Computed values

rev-vdW-DF2 gives trigonal Se6 Sn1 Ta1 Zr1 (P3m1) an average DOS within approximately ±0.2 eV of the Fermi level of 0.303 states/eV per atom.

rev-vdW-DF2 gives h-BN (under +1.5% shear between [1-100] and [0001]) (remark: doubtful: the cell isn't fully relaxed) a computed lowest direct band-gap energy E_dir of 4.559 eV. Experimentally, BN (hexagonal (layered), P63/mmc) has a smallest direct gap of 6.42 eV (film, 300 K, photocurrent excitation spectroscopy).

HSE06 predicts that cubic Al2 Ru1 Ti1 (F-43m) (under an applied pressure of 4 GPa) has a computed VBM–CBM gap of 0.95 eV.

optB88-vdW gives Rb4Sr4AsPBi2 (I4mm) (remark: doubtful: it includes the strain energy of another functional's geometry) a ΔE_f of -0.80 eV per atom.

PET-OMat-S+D3(BJ) (machine-learned potential) gives YTeI (P4/nmm) a G_VRH of 13.05 GPa, a VRH Young's modulus of 36.04 GPa, an elastic stiffness coefficient c11 of 60.29 GPa, an elastic stiffness coefficient c12 of 51.05 GPa, an elastic stiffness coefficient c13 of 31.25 GPa and an elastic stiffness coefficient c33 of 107.8 GPa.

r²SCAN predicts that trigonal Ge3 Si8 Sn1 (P3m1) has a V/N of 21.8 A^3/atom.

r²SCAN predicts that orthorhombic Si1 Ti1 W1 (Pnma) has a theoretical density of 9.484 g cm⁻³, an average nearest-neighbor distance ⟨d_NN⟩ of 2.518 Å, a cell length a of 6.713 Å, a lattice parameter b of 3.362 Å, a cell parameter along the c axis of 8.060 Å and an average distance from the Ti site to its 9 nearest neighbors of 2.788 Å.

PET-OMAD-S (machine-learned potential) predicts that rhombohedral Be2 S2 Se3 Zn3 (R3m) has an elastic stiffness coefficient c44 of 31.87 GPa, a Poisson's ratio (Hill) of 0.288, a polycrystalline longitudinal sound velocity of 5.161 km/s, a shear sound speed (polycrystalline) of 2.817 km/s and a θ_D from elastic constants of 350.7 K.

rVV10 predicts that monoclinic Hf2 S4 Se1 Te1 Zr1 (Cm) has a ΔE_f of -1.47 eV per atom.

LDA predicts that rhombohedral Cs5 Cu1 Sb2 (R-3m) (remark: doubtful: it includes the strain energy of another functional's geometry) has a ΔE_f of -0.38 eV per atom.

Hartree-Fock predicts that monoclinic Ag2 Cs3 K1 Sb2 (Pm) has a V/N of 48.5 A^3/atom.

MACE-MPA-0+D3(BJ) (machine-learned potential) gives Mg2BrI3 (Pm) a softest optical mode frequency at q = 0 (negative if unstable) of 61.94 cm⁻¹.

r²SCAN gives trigonal C1 Ge1 Si6 (P3m1) (under biaxial strain of +1% in the (0001) plane) a V/N of 18.3 A^3/atom.

OFR2 predicts that rhombohedral C2 Sc1 Ta1 (R3m) has an average DOS within approximately ±0.2 eV of the Fermi level of 0.303 states/eV per atom and an average v_F of 2.256 10⁵ m/s.

GGA-PBEsol gives L21 TaCo2Al (under biaxial strain of -0.75% in the (001) plane) a softest optical mode frequency at q = 0 (negative if unstable) of 198.6 cm⁻¹.

vdW-DF2 predicts that delafossite PdCoO2 (R-3m) has a softest optical mode frequency at q = 0 (negative if unstable) of 146.8 cm⁻¹.

GGA-PBEsol predicts that hexagonal Ge1 La2 Ni2 Si1 (P-6m2) has a bulk resistivity × MFP, basal plane of 9.249 10⁻¹⁶ Ω m², a product of resistivity and electron mean free path along the c direction of 20.74 10⁻¹⁶ Ω m², a Poisson's ratio (Hill) of 0.366, a polycrystalline longitudinal sound velocity of 4.463 km/s, a shear sound speed (polycrystalline) of 2.054 km/s and a θ_D from elastic constants of 253.0 K.

HSE06 predicts that orthorhombic S1 Ti3 (Cmcm) has a V/N of 14.8 A^3/atom.

rev-vdW-DF2 predicts that Hf4GeC2S (P-6m2) has an average DOS within approximately ±0.2 eV of the Fermi level of 0.323 states/eV per atom.

PET-OMAD-S (machine-learned potential) gives cubic Ti3 Zn1 (Pm-3n) a V/N of 15.4 A^3/atom.

r²SCAN predicts that Sc2ZrPt3 (Immm) has an average DOS within approximately ±0.2 eV of the Fermi level of 0.499 states/eV per atom.

GGA-PBEsol predicts that trigonal Al2 As5 In4 P1 (P3m1) (remark: without LO-TO splitting) has a top zone-centre optical mode of 417 cm⁻¹.

GGA-PBEsol predicts that Li3VTe4 (P-43m) (remark: doubtful: two programs disagree under PBEsol) has a V/N of 33.7 A^3/atom.

GGA-PBEsol predicts that tetragonal Ge3 Pt1 Sr1 (I4mm) (ε_[001] = +2.4%, uniaxial) (remark: without LO-TO splitting) has a top zone-centre optical mode of 224 cm⁻¹.